Formula; Space group; System; Theory; Remark; Result; measured
ordered ZrGe0.125Si0.875; P2_1/m; -; r²SCAN; -; mean energy of a set of vacancies 2.28 eV; -
(101)-oriented FeNiSi4 surface; P4/mmm; spin polarization neglected; r²SCAN; -; surface energy 1.54 J/m2; -
Mn2CoGe; P4/nmm; -; r²SCAN; the magnetic order is undecided; "largest atomic moment 3.51 μB; magnetisation 0.43 T; size of the spin polarisation at Fermi level 39 %"; Mn2CoGe (F-43m): saturation moment per atom = 0.7475 μB (polycrystal, 5 K, SQUID)
NaBiTe2; C2/c; -; r²SCAN+rVV10; -; "density 6.20 g/cm³; energy above competing phases 43 meV/atom; cohesive energy 2.77 eV/atom"; -
(112)-oriented AgInSn2Se2S4 surface; I4_1/amd; -; r²SCAN; -; surface energy 0.43 J/m2; -
TaFeRuAl; P4/nmm; -; r²SCAN; -; bulk modulus 247 GPa; -
KLiBaGeO4; I-4; -; HSE06; -; volume 14.8 Å³/atom; -
Ca2PbO4 (calcium plumbate); Pbam; -; the study of doping limits (r²SCAN, against HSE06's band edges); -; "p-type doping limit above the valence-band top 1.18 eV; n-type doping limit below the conduction-band bottom -0.05 eV"; -
As2Te3; Pnma; -; r²SCAN+D4; -; magnetic moment 0.00 μB/atom; -
OsAs2Se; P2_1/c; -; PBEsol; -; formation energy -0.23 eV/atom; -
SrLa7Cr4Ru4O24; Pm; -; r²SCAN; -; formation energy -2.75 eV/atom; -
(0001)-oriented Sr2La2O5 surface; R-3m; -; r²SCAN+rVV10; -; surface energy 0.47 J/m2; -